Crystal, Symmetry, Case, Functional, Theoretical E_g [eV], observed
Ca2Se4Sn, "Pbam, orthorhombic", -, HSE06, 0.92, -
LaNi2P2, "I4/mmm, tetragonal", "(001) biaxial strain, ε = -1%", HSE06, 0.00, "unstrained LaNi2P2 (I4/mmm): band gap = 0 eV (a metal, no gap)"